{"compound": "niobium sulfide (Nb3S4)", "space_group": "P6_3/m", "system": "neutral vacant S site (6-fold site), 28-atom cell", "method": "PBEsol", "electronic density of states near the Fermi level (within about 0.4 eV) [states/eV per atom]": 0.464}
{"compound": "(11-20)-oriented TiTaCN surface", "space_group": "R3m", "system": "7.7 Å film", "method": "PBEsol", "calculated bandgap [eV]": 0.00}
{"compound": "cadmium tin phosphide", "space_group": "R3m", "method": "r2SCAN", "remark": "doubtful: the average over energy may be far from the value at the Fermi level itself, and can even change the other way", "electronic density of states near the Fermi level (within about 0.4 eV) [states/eV per atom]": 0.113}
{"compound": "Sn2GeSe6", "space_group": "C2/m", "system": "nanosheet, 2 layers", "method": "PBE+D3(BJ)", "cleaving energy [J/m²]": 0.39}
{"compound": "WMo", "space_group": "Pmmm", "system": "(001) surface, 6.7 Å film", "method": "PBE", "workfunction [eV]": 4.75}
{"compound": "boron nitride", "space_group": "P-6m2", "system": "nanosheet, 2 layers", "method": "LDA", "m_e* [mₑ]": 0.50}
{"compound": "δ′-NbN", "space_group": "P63/mmc", "system": "P substituting for N, 1 in 18", "method": "PBEsol", "lattice constant a [Å]": 2.987, "lattice constant c [Å]": 5.551, "average distance from the dopant site to its 6 nearest neighbors [Å]": 2.331, "change in cell volume per atom [%]": 2.876}
{"compound": "CdZnBr4", "space_group": "C2/m", "method": "PET-OMAD-S+D3(BJ) (machine-learned potential)", "volume per atom [Å³ per atom]": 25.1}
{"compound": "corundum-type indium oxide", "method": "PBE+D3", "volume per atom [Å³ per atom]": 13.3, "experiment": "volume = 12.61 Å³/atom (diffraction)"}
{"compound": "rock-salt SnSe", "space_group": "Fm-3m", "method": "PET-MAD-S 1.6 (machine-learned potential)", "G_VRH [GPa]": 26.06, "Young's modulus (Voigt–Reuss–Hill average) [GPa]": 66.64, "elastic stiffness coefficient c11 [GPa]": 118.0, "elastic stiffness coefficient c12 [GPa]": 16.21, "elastic stiffness coefficient c44 [GPa]": 16.07, "Voigt-Reuss-Hill Poisson ratio ν_VRH": 0.279, "experiment": "SnSe (Pnma): shear modulus = 9.7 GPa (ultrasonic pulse echo); SnSe (α, Pnma): Young's modulus = 39 GPa, Poisson's ratio = 0.22"}
{"compound": "(101)-oriented intermetallic NiIn2 surface", "space_group": "I4/mcm", "system": "10.3 Å film", "method": "PBEsol", "remark": "doubtful", "electronic density of states near the Fermi level (within about 0.2 eV) [states/eV per atom]": 0.569}
{"compound": "SnPbGe2F8", "space_group": "P1", "method": "LDA", "remark": "doubtful: it relaxed to a cell whose proportions differ from the given one's by over 8%", "volume per atom [Å³ per atom]": 13.9}
{"compound": "PbSi2Ge2C5", "space_group": "R3m", "method": "PET-OMat-S (machine-learned potential)", "volume per atom [Å³ per atom]": 12.7}
{"compound": "W4S5Se3", "space_group": "Pm", "system": "neutral vacant S site (site 2 of 5), 24-atom cell, from the pure elements", "method": "PBE", "remark": "doubtful: it includes the strain energy of another functional's geometry", "formation enthalpy [eV]": 3.16}
{"compound": "(110)-oriented 3C-silicon carbide surface", "system": "20.0 Å film, hydrogen-capped", "method": "HSE06@PBE", "calculated minimum direct energy gap [eV]": 2.521, "experiment": "bulk SiC (3C, F-43m): smallest direct gap = 5.8 eV (X5v-X1c critical point transition, assigned with band calculation, reflectivity)"}
{"compound": "ZrO2", "space_group": "P42/nmc", "system": "(100) surface, 10.8 Å film", "method": "HSE06@PBE", "calculated bandgap [eV]": 5.41, "experiment": "bulk ZrO2 (tetragonal, P42/nmc): band gap = 5.8 eV"}
{"compound": "(110)-oriented B19 MgCd surface", "system": "5.5 Å film", "method": "LDA", "remark": "doubtful: it includes the strain energy of another functional's geometry", "E_surf [J/m²]": 0.64}
{"compound": "stannite Cu2HgSnSe4", "space_group": "I-42m", "system": "neutral Se interstitial, 32-atom cell, from the pure elements", "method": "LAK", "remark": "doubtful: it includes the strain energy of another functional's geometry", "formation enthalpy [eV]": 2.65}
{"compound": "yttrium scandium aluminum nitride (YScAl4N6)", "space_group": "Cm", "method": "r2SCAN", "ΔH_f [eV per atom]": -1.47}
{"compound": "MgSnP2", "space_group": "I-42d", "method": "PBE+D3", "calculated bandgap [eV]": 1.32}
{"compound": "magnesium aluminum silicide (MgAl3Si8)", "space_group": "R-3m", "method": "PBEsol", "volume per atom [Å³ per atom]": 17.7}
{"compound": "zirconium titanium nitride (ZrTiN2)", "space_group": "Amm2", "system": "neutral vacant N site (site 2 of 6), 24-atom cell, from the pure elements", "method": "r2SCAN", "formation enthalpy [eV]": 3.45}
{"compound": "(11-20)-oriented Pb2SSe surface", "space_group": "R3m", "system": "6.3 Å film", "method": "PET-MAD-S 1.6 (machine-learned potential)", "E_surf [J/m²]": 0.52}
{"compound": "(0001)-oriented hexagonal chromium disilicide surface", "system": "10.5 Å film", "method": "HSE06", "calculated bandgap [eV]": 0.32, "experiment": "bulk CrSi2 (C40, P6222): band gap = 0.35 eV (single crystal)"}